| crystal | space group | experiment | method | remark | V/N [Å³ per atom] |
|---|---|---|---|---|---|
| AlB2-type yttrium diboride | P6/mmm | volume = 12.12 Å³/atom (diffraction) | PET-MAD-S 1.6 (machine-learned potential) | - | 12 |
| CuInGe2O6 | R3 | - | GGA-PBE | - | 11 |
| Al2AsP | P-4m2 | - | PBE+D3(BJ) | - | 22 |
| ordered Ba0.5Sr0.5Zr0.5Ti0.5O3 | F-43m | - | GGA-PBE | - | 14 |
| Pt2Mo-type VNi2 | Immm | volume = 11.57 Å³/atom (diffraction) | MEAM (force field) | doubtful: it relaxed to a cell whose proportions differ from the given one's by over 8% | 12 |
| K3O8Ta | I-42m | - | MACE-MPA-0 (machine-learned potential) | - | 16 |
| BiInS3 | P2_1/m | - | GGA-PBEsol | - | 25 |
| ordered Hf0.5Ti0.5NBr | P2_1/m | - | SevenNet-0+D3(BJ) (machine-learned potential) | - | 19 |
| Cr2Tl | I4/mmm | - | SevenNet-l3i5 (machine-learned potential) | - | 14 |
| GaS2Sb3Se2Te2 | Cm | - | r2SCAN+D3(BJ) | - | 27 |
| B4P3N | Pm-3m | - | GFN1-xTB (tight binding) | - | 9 |
| Ga2Al3P2As3 | Imm2 | - | GGA-PBE | - | 22 |